First-principles data

| Crystal | Space group | System | Theory | Result | expt. |
|---|---|---|---|---|---|
| LiSrBO3 | P21/c | on the r2SCAN structure | CAM-B3LYP | calculated minimum direct energy gap 9.74 eV | - |
| BiMg2VO6 | Pnma, #62 | - | r2SCAN+rVV10 | binding energy per atom relative to free atoms 5.34 eV atom⁻¹ | - |
| scheelite-type BaMoO4 | - | - | r2SCAN meta-GGA | volume 16.8 Å³ per atom | volume = 16.67 Å³/atom (298 K, diffraction) |
| Tl2BiP2S7 | C2/c, #15 | on the r2SCAN+rVV10 structure | G0W0 from HSE06 | calculated minimum direct energy gap 3.40 eV | - |